Calculated properties

At the DFT (PBEsol) level, FeSi-type OsSi shows a theoretical lowest direct bandgap of 0.554 eV. In experiments on it, the band gap is 0.34 eV (cubic FeSi type, 300 K).
At the GW (G₀W₀@PBE) level, tetragonal CdZnTe2 in P-4m2 shows a theoretical lowest direct bandgap of 1.659 eV.
At the PBE0+D3(BJ) level, InGa5Sc2N8 in P-42m shows a theoretical lowest direct bandgap of 3.967 eV.
At the GW (G₀W₀@PBEsol) level, rhombohedral MgZnSn2O6 in R3 (in the MgZnGe2O6 lattice) shows a theoretical lowest direct bandgap of 5.164 eV.
According to DFT (PBE), rhombohedral Ge4Si3 in R3m (-1.2% biaxial strain parallel to (0001)) has a theoretical lowest direct bandgap of 0.746 eV.
At the GW (G₀W₀@PBE) level, rock-salt LiF shows a theoretical lowest direct bandgap of 13.52 eV. Experimentally, it has a band gap of 13.6 eV (NaCl structure).
According to DFT-LDA, tetragonal Sr2HfPbO6 in P4/mmm (under 6 GPa pressure) has a theoretical lowest direct bandgap of 2.527 eV.
At the GFN1-xTB (tight binding) level, wurtzite BP shows a theoretical lowest direct bandgap of 2.622 eV. Experimentally, BP (F-43m) has a smallest direct gap of 4.25 eV (film, photo- and electroreflectance).
At the DFT (PBEsol) level, orthorhombic Mg3Pb5O8 in Imm2 shows a theoretical lowest direct bandgap of 2.197 eV.
At the DFT (PBE) level, hexagonal K6ZnTe4 in P63mc (+2% biaxial strain parallel to (0001)) shows a theoretical lowest direct bandgap of 1.496 eV.
At the DFT (PBEsol) level, hexagonal Cu2InAlO4 in P-6m2 (under uniaxial strain of -1% in the [0001] direction) shows a theoretical lowest direct bandgap of 1.050 eV.
At the GW (G₀W₀@PBE) level, wurtzite AlN in P63mc (+1.5% shear strain between [0001] and [1-100]) shows a theoretical lowest direct bandgap of 5.776 eV. In the lab, unstrained AlN (wurtzite, P63mc) shows a band gap of 6.2 eV (298 K).
At the PBE0@PBE level, a nanosheet of LiO4Cl shows a theoretical lowest direct bandgap of 9.430 eV.
At the r2SCAN0 level, Na3VO4 in I-42m shows a theoretical lowest direct bandgap of 6.794 eV.
According to GW (G₀W₀@PBE), tetragonal LaCuOSe in P4/nmm (-1.6% biaxial strain parallel to (001)) has a theoretical lowest direct bandgap of 2.561 eV. When unstrained LaCuOSe (ZrCuSiAs type, P4/nmm) is measured, the band gap is 2.8 eV.
According to HSE06 hybrid DFT, trigonal AlInGa2O6 in P-3m1 has a theoretical lowest direct bandgap of 3.946 eV.
According to PBEsol0, tetragonal Sc2YAlN4 in P4/mmm has a theoretical lowest direct bandgap of 1.776 eV.
According to PBE0@PBE, trigonal BiGa2N3 in P3m1 (remark: doubtful: the step to a band edge, which was taken from another method's bands, may not hold here) has a theoretical lowest direct bandgap of 1.348 eV.
According to HSEsol, tetragonal Zr3SiO8 in P4/mmm (in the Zr3TiO8 lattice) has a theoretical lowest direct bandgap of 1.764 eV.
According to HSEsol, monoclinic TaVO5 in Pm (under 20 GPa pressure) has a theoretical lowest direct bandgap of 2.772 eV.
At the HSE06@PBE level, monoclinic In2GaAlAs4 in Cm (in the In2GaAlP4 lattice) shows a theoretical lowest direct bandgap of 1.657 eV.
At the mBJ level, Zn4GeSiO8 in P3m1 shows a theoretical lowest direct bandgap of 4.128 eV.
At the DFT-LDA level, zinc-blende GaAs shows a theoretical lowest direct bandgap of 0.453 eV. As measured, GaAs (F-43m) has a band gap of 1.35 eV (direct).
According to HSE06@PBE, rhombohedral SnSi3 in R3m has a theoretical lowest direct bandgap of 0.815 eV.
According to HSE06@PBE, monoclinic InGaO3 in C2/m has a theoretical lowest direct bandgap of 3.410 eV. In experiments on InGaO3 (C2/m), the band gap is 3.3 eV (β-Ga2O3 type, approximate).
At the DFT (PBEsol) level, a nanosheet of GaCl3 shows a theoretical lowest direct bandgap of 4.009 eV.
At the DFT (PBE) level, C in Fd-3m (+1% biaxial strain in the (111) plane, other dimensions held) shows a theoretical lowest direct bandgap of 5.426 eV. In the lab, unstrained C (diamond, Fd-3m) shows a smallest direct gap of 7.3 eV (Γ25'v to Γ15c).
At the HSE06@PBE level, monoclinic In3Ga5TeSe7 in Cm (+1.6% biaxial strain parallel to (100)) shows a theoretical lowest direct bandgap of 0.732 eV.
According to HSEsol, rhombohedral SiGe in R-3m has a theoretical lowest direct bandgap of 0.998 eV.
According to PBE0, cubic Si3N4 has a theoretical lowest direct bandgap of 5.423 eV. Measurements on Si3N4 (Fd-3m) find a band gap of 5.05 eV (γ, spinel).
At the r2SCAN meta-GGA level, tetragonal Bi2ScAlO6 in P4/mmm (under 16 GPa pressure) shows a theoretical lowest direct bandgap of 1.611 eV.
According to DFT (PBEsol), orthorhombic SnCSi2O8 in Imm2 has a theoretical lowest direct bandgap of 2.508 eV.